DFT results

compound	space group	case	theory	remark	result	experiment
LaVO$_4$ (lanthanum orthovanadate)	I4$_1$/a	at 1.5 GPa	PBEsol	without LO-TO splitting	highest optical phonon frequency at Γ 841 1/cm	LaVO4 (monoclinic monazite, P21/c) at ambient pressure: highest zone-centre phonon 874.1 cm⁻¹ (powder, 300 K, Raman spectroscopy)
IrAg$_7$	Fm$\bar{3}$m	-	CHGNet 0.3.0 (machine-learned potential)	-	cell volume per atom 17.4 Å³/atom	-
In$_3$AsO$_4$	P6$_3$	-	HSE06	-	min. optical phonon freq. at Γ (imag. as negative) 31.55 1/cm	-
MgHgZn$_2$S$_4$	P3m1	-	PBEsol	-	bulk modulus B 66 GPa	-
Cs$_3$Li$_3$Bi$_2$	R$\bar{3}$m	-	LDA	-	effective mass of electrons 0.15 mₑ	-
Ca$_5$Se$_4$Te	I4/m	-2% equibiaxial strain in (001)	PBEsol	-	min. optical phonon freq. at Γ (imag. as negative) 70.99 1/cm; average ε$_∞$ 6.187; mean long-wavelength refractive index 2.487; refractive index difference n$_e$ − n$_o$ -0.020	-
Y2Pt2Au	Immm	-	PBEsol	without LO-TO splitting	highest optical phonon frequency at Γ 193 1/cm	-
Cs$_2$BaSrCl$_6$	P4/m	-	PET-OMat-S+D3(BJ) (machine-learned potential)	-	Debye temperature from elastic constants 157.8 K	-
Ag2Ga2S3Te	C2	+3% biaxial strain in the (001) plane	r2SCAN	-	calculated band gap E$_g$ 1.15 eV	-
beta-cristobalite-type germanium(IV) oxide	I$\bar{4}$2d	+3% equibiaxial strain in (001)	PET-OMat-S (machine-learned potential)	-	cell volume per atom 17.3 Å³/atom	unstrained GeO2 (P42/mnm): volume 9.26 Å³/atom (diffraction)
ZrSc$_7$Bi$_4$	I$\bar{4}$2m	cell parameters taken from ZrSc$_7$Sb$_4$	r2SCAN+SOC	-	density of electronic states g(E) within roughly 0.4 eV on either side of the Fermi level 0.795 states/eV per atom	-
cubic perovskite BaFeO$_3$	-	-	PBEsol+U	-	min. optical phonon freq. at Γ (imag. as negative) 171.3 1/cm	-